Computed values

Within PBE, InGaPSb (P3m1) is found to have a formation energy of -0.14 eV per atom. Within r²SCAN, Ag2InSn (Cmmm) (+2% isotropic strain within the (010) plane) is found to have a volume of 21.6 Å³ per atom. LaPt5 (P6/mmm) was studied in r²SCAN, where its volume equals 18.7 Å³ per atom. In experiments on LaPt5 (P6/mmm), the volume is 18.42 Å³/atom (diffraction). Within RPBE, SiC (P-6m2) is found to have a formation energy of 1.04 eV per atom. Experimentally, SiC (3C, F-43m) has a formation enthalpy of -62.7 kJ/mol, or -0.325 eV/atom (298 K).